Formula & Space group & Method & Remark & Result & measured \\
\hline
La3SnN & Pm-3m & BEEF-vdW & - & DOS within ~0.4 eV of E$_{F}$ 0.771 states/eV per atom; highest phonon frequency at q = 0 for the cell used in the calculation 289.6 cm⁻¹ & - \\
reidite (ZrSiO$_{4}$) & - & rigid-ion Morse (force field) & - & mean atomic volume 9.9 Å^3/atom & volume = 9.81 Å³/atom (diffraction) \\
TiNb2CN2 & Cm & SevenNet-l3i5 (machine-learned potential) & without LO-TO splitting & highest Γ-point phonon frequency 596 cm⁻¹ & - \\
ZrHfY & #156 & HSE06 hybrid DFT & - & formation energy per atom 0.20 eV per atom & - \\